When Ge2SeS [Pmc21] is calculated with rev-vdW-DF2, the magnetization M is 0.00 μB/atom.
When zavaritskite (BiOF) is calculated with r²SCAN, the theoretical minimum vertical gap between the valence and conduction bands is 3.77 eV. As measured, it has a band gap of 3.4 eV.
We ran PBE+U on Ba2NiO3 [Cmcm] and found that its ρ_calc is 5.76 g/cm^3.
We ran r²SCAN+U on Ti2VO5 [C2/c] and found that its theoretical band gap is 0.60 eV.
We ran r²SCAN on RuPdPt7Pb [I4/mmm] and found that its average volume per atom is 15.8 Å³/atom.
We ran r²SCAN on LiMnFe2S4 [I-42m] and found that its site magnetic moment (max.) is 4.04 Bohr magnetons and its saturation magnetic polarisation Js is 0.29 T.
We ran r²SCANh on Zn2TcO4 [Imma] and found that its formation energy is -1.68 eV atom⁻¹.
When Nb2Co7 [Fmmm] is calculated with r²SCAN, the ρ_calc is 9.03 g/cm^3, the formation energy with respect to competing phases is 11 meV/atom, the cohesive energy is 5.15 eV atom⁻¹ and the total DOS at the Fermi energy is 1.00 per eV per atom.
We ran r²SCAN on Lu2PtAl3 [P63/mmc] and found that its formation energy is -0.87 eV atom⁻¹.
When Zr5Fe2H12 [Cmmm] is calculated with r²SCAN, the formation energy is -0.46 eV atom⁻¹.
When LiBaF3 [Pm-3m] is calculated with DD-r²SCANH with spin-orbit coupling, the theoretical band gap is 11.47 eV. Experiment gives it an optical gap of 10.08 eV (single crystal, VUV absorption edge).
We ran r²SCAN on La2Ni2Zn15 [R-3m] and found that its formation energy is -0.28 eV atom⁻¹.
When KCuFe2S4 [P2] is calculated with r²SCAN, the ρ_calc is 2.98 g/cm^3 and the cohesive energy is 4.01 eV atom⁻¹.
We ran r²SCAN+U on NaCuMnO4 [C2/m] and found that its average volume per atom is 11.3 Å³/atom.
We ran r²SCAN+D4 on S18Cl2 [C2] and found that its magnetization M is 0.00 μB/atom.
We ran r²SCAN+rVV10 on Cu3Ni2S12 [P2/m] and found that its formation energy is -0.24 eV atom⁻¹.
When SnH4 [I41/a] is calculated with rev-vdW-DF2, the ρ_calc is 2.40 g/cm^3 and the formation energy with respect to competing phases is 282 meV/atom.
We ran GGA-PBE on Na6Be2O5 [P-1] and found that its formation energy is -1.74 eV atom⁻¹.
When SrNiF6 [R-3m] is calculated with DD-r²SCANH with spin-orbit coupling, the theoretical band gap is 5.95 eV.
We ran HSE on LiBiO2 [Ibam] and found that its theoretical band gap is 3.20 eV.
We ran GGA-PBE on Lu3Zr3B2S4 [P-3m1] (NM calculation) and found that its formation energy is -1.38 eV atom⁻¹.
When BaCu2GeO4 [I222] is calculated with HSE, the theoretical minimum vertical gap between the valence and conduction bands is 2.79 eV and the ρ_calc is 5.72 g/cm^3.
When CrPt3 [P63/mmc] is calculated with r²SCAN, the shear modulus is 65 GPa and the E-modulus is 178 GPa.
We ran r²SCAN+U+rVV10 on Be2MnO3 [Pca21] (remark: the magnetic order is undecided) and found that its magnetization M is 0.00 μB/atom.